Calculated properties

HSE06+D3(BJ) run on β-GaSe (No. 194), ultrathin sheet, 3 monolayers finished: theoretical electronic band gap = 2.12 eV [experimental value: GaSe (P63/mmc): band gap 2.3 eV (film, 3 layers, 77 K, scanning tunnelling spectroscopy)]
PBEsol run on MnP, (001)-cut slab, with a thickness of about 9 Å finished: theoretical electronic band gap = 0.00 eV
LDA run on monoclinic Li2Nb2N3F3 (No. 5) finished: theoretical electronic band gap = 1.42 eV
PBE run on rhombohedral Sn2SbCl(11-20) surface (No. 166), d_slab = 4.5 Å finished: theoretical electronic band gap = 0.48 eV
LDA run on trigonal W2Ag(11-20) surface (No. 164), d_slab = 9.3 Å finished: theoretical electronic band gap = 0.00 eV
PBEsol run on B1 ScSb(001) surface, d_slab = 11.5 Å finished: theoretical electronic band gap = 0.00 eV
HSE06 run on rock-salt PbTe (No. 225) finished: theoretical electronic band gap = 1.08 eV [experimental value: band gap 0.31 eV (direct)]
PBE0@PBE run on monoclinic SiGe5N8 (No. 6) finished: theoretical electronic band gap = 4.75 eV
LDA (VWN) run on hexagonal HfN (No. 194) finished: theoretical electronic band gap = 0.00 eV [experimental value: HfN (Fm-3m): band gap 0 eV (a metal, no gap)]
HSEsol run on rock-salt YN (Fm-3m) finished: theoretical electronic band gap = 1.05 eV [experimental value: band gap 1.5 eV]
PBEsol+D3(BJ) run on tetragonal CdZn2S2Se (No. 119) finished: theoretical electronic band gap = 1.19 eV
rev-vdW-DF2 run on rhombohedral MgNSe3 (No. 148), ultrathin sheet, 2 monolayers finished: theoretical electronic band gap = 0.00 eV